Simulation summary

- TiCo₂Al(100) surface (Imm2), 4.6 Å slab: PET-OMat-S (machine-learned potential) surface energy 2.38 J/m²
- Al₂Mo₄W (R3m): HSEsol density of states within about 0.4 eV of the Fermi level 0.556 states/eV per atom, energy of mixing from Al2W5 and Al2Mo5 in the R-3m structure -19.77 meV/atom
- ZrNi₆Si₄ (P-6m2), Ga_Si defect (6-fold site), 1 out of 12: DFT (LDA) density of states within about 0.4 eV of the Fermi level 0.514 states/eV per atom
- Ta10Ge7 (P-31m), (11-20) surface, 7.7 Å film: DFT-HSE06 (remark: doubtful: it includes the strain energy of another functional's geometry) surface energy 2.21 J/m²
- BaIn₂Te₄(101) surface (P4/nbm), 13.6 Å slab: HSE12 electron affinity 3.83 eV
- ferrous pseudobrookite (FeTi₂O₅): DFT-HSE06 lattice constant a 3.720 Å, lattice constant b 9.770 Å, lattice constant c 10.10 Å, density 4.190 g/cm³, mean distance to the nearest neighbour 1.882 Å, shortest distance between two atoms 1.802 Å; vs lab value: a = 3.756, b = 9.812, c = 10.093 Å (diffraction, on the paper's own axes)
- TlNbOF₄ (C2): DFT-PBEsol hole mass (harmonic mean over directions) 1.375 m_e
- NaBa4B3N6 (Im-3m), neutral N interstitial, 28-atom cell: GW (G0W0@r²SCAN) calculated gap between filled and empty levels 2.356 eV
- CrAsSe (P2₁3), neutral Hᵢ defect, 24 atoms per supercell: DFT-HSE06 calculated widest gap near the Fermi level 1.203 eV, calculated gap between filled and empty levels 1.203 eV, net spin moment of the cell 23 μB
- ordered GaAs₀.₄Sb₀.₆ (Cm), neutral V_As defect (site 2 of 2), relative to the pure elements, supercell of 30 atoms: r²SCAN+D3(BJ)-ATM (remark: doubtful) formation energy 3.34 eV
- Ba₆RuOsN₆O (R3): DFT-HSE06 largest spin moment on one atom 0.998 μB
- YV2Pd9 (P4/mmm), Ag substituting for Pd (site 2 of 4), 1 in 18: DFT-PBEsol substitution energy 0.76 eV
- FeCoNi₂(11-20) surface (P-3m1), 4.9 Å slab: PET-OMat-S (machine-learned potential) surface energy 2.42 J/m²
- Co₂Ni₃Cu₂ (I4mm), neutral Ni_Cu defect (next to 8 Cu and 4 Ni), 35 atoms per supercell: DFT-PBEsol density of states within about 0.4 eV of the Fermi level 1.028 states/eV per atom, spin polarisation near the Fermi level -58.61 %, net spin moment of the cell 25.39 μB, largest spin moment on one atom 1.716 μB
- Nb₃Se₄ (P6₃/m), La_Nb defect, 1 out of 12: optB88-vdW density of states within about 0.4 eV of the Fermi level 0.412 states/eV per atom
- Mn₂NiAs (F-43m): optPBE-vdW calculated band gap 0.00 eV
- MgBePb₂As₄ (I-4): DFT-HSE06 electron effective mass 0.04 electron masses
- Ag₅Al₃ (R3m): WC (remark: doubtful) density of states within about 0.4 eV of the Fermi level 0.281 states/eV per atom
- Rb₂LiCoCl₆(11-20) surface (P-3m1), 6.8 Å slab: DFT-PBEsol surface energy 0.18 J/m²
- LaSe2 (Pma2), As substituting for Se (site 4 of 4), 1 in 16: DFT (LDA) (remark: doubtful) net spin moment of the cell 0.000 μB, largest spin moment on one atom 0.000 μB
- Sb₂S₃ (P-1), Pb_Sb defect (site 3 of 4), 1 out of 16: HSE06+D3(BJ) (remark: doubtful: it includes the strain energy of another functional's geometry) substitution energy 0.94 eV
- Ga2PSb (P1), neutral P-on-Ga antisite (site 5 of 6), 24-atom cell, from the pure elements: OFR2 (remark: doubtful: it includes the strain energy of another functional's geometry) formation energy 2.01 eV
- Hf₂Pt₃Ni₃ (P6₃/mmc), Y_Hf defect (site 2 of 2), 1 out of 12: DFT-HSE06 substitution energy 0.33 eV
- Ca2ZnN2 (I4/mmm): TPSS calculated band gap 0.69 eV; vs lab value: band gap 1.6 eV (crystalline Ca2ZnN2, powder)
- Bi₃AsS₃(010) surface (P2₁/m), 6.2 Å slab: DFT-HSE06 ionization energy 4.91 eV
- Ti8AlC4 (C2/m): DFT-r2SCAN density of states within about 0.4 eV of the Fermi level 0.564 states/eV per atom
- Bi₂SO₆(001) surface (C2/c), 7.8 Å slab: HISS calculated band gap 5.33 eV
- HfFePd₆ (P4/mmm), neutral Pd_Hf defect, relative to the pure elements, supercell of 32 atoms: DFT-PBEsol formation energy 3.59 eV
- MgHg₂S₃(100) surface (Cmc2₁), 12.3 Å slab: HSE12 electron affinity 4.13 eV
- ordered In₀.₆Al₀.₄As₀.₂Sb₀.₈(100) surface (C2), 9.9 Å slab: HISS calculated band gap 1.47 eV
- ordered Hf₀.₅Zr₀.₅SSe (Pm): rVV10 hole mass (harmonic mean over directions) 0.314 m_e
- InGaAl3P5 (R3m), (11-20) surface, 5.9 Å film: DFT-r2SCAN electron affinity 4.92 eV